With HSE06, we obtain for Cs2NaAlBr6 in Fm-3m an energy of formation of -1.6 eV/atom. Calculations on K2AuAlAs2 in P42/m with r2SCAN yield a net moment of 0.0 μB/atom. Calculations on RbCu2Br3 in Cmcm with r2SCAN yield an energy of formation of -0.9 eV/atom. Calculations on SrPd2Hg in R-3m with r2SCAN yield a volume of 21 Å³/atom. Calculations on BiTaO3Se in P21/m with r2SCAN yield a net moment of 0.0 μB/atom. In experiments on MnO2 (I4/m), the volume is 11.43 Å³/atom (diffraction). Calculations on manganese dioxide in I4/m with r2SCAN+rVV10 yield a volume of 11 Å³/atom. With HSE06, we obtain for RhTeI in P63mc a computed least direct gap of 1.62 eV. Calculations on TiGeSe3 in Pnma with r2SCAN+D4 yield a computed band gap of 0.2 eV. Calculations on SrMn3O4 in I-42m with r2SCAN+U yield an energy of formation of -2.2 eV/atom. With r2SCAN, we obtain for NaLiBa2F6 in P4/mmm an energy of formation of -3.7 eV/atom. Calculations on VNiPt in Imm2 with r2SCAN yield a bulk modulus of 255 GPa. When HgBr2 (Cmc21) is measured, the band gap is 3.5 eV (end member of Hg(BrxI1-x)2). Calculations on HgBr2 in Cmc21 with HSE06 yield a computed band gap of 3.2 eV. Measurements on BeSiN2 (wurtzite, P63mc) find a density of 3.24 g/cm³ (X-ray density). Calculations on beryllium silicon nitride in P-4m2 with PBE yield a density of 3.21 g/cm³, an energy above competing phases of 8 meV/atom and a cohesive energy of 5.90 eV/atom. Measurements on Fe3O4 (magnetite, Fd-3m) find a density of 5.2 g/cm³ (synthetic). Calculations on ferroferric oxide in Cm with r2SCAN+U yield a density of 5.13 g/cm³. With PBE, we obtain for MnS3 in C2/m a net moment of 0.5 μB/atom. Calculations on BaAlBO4 in P3c1 with QSGW yield a least direct gap by QSGW of 8.91 eV.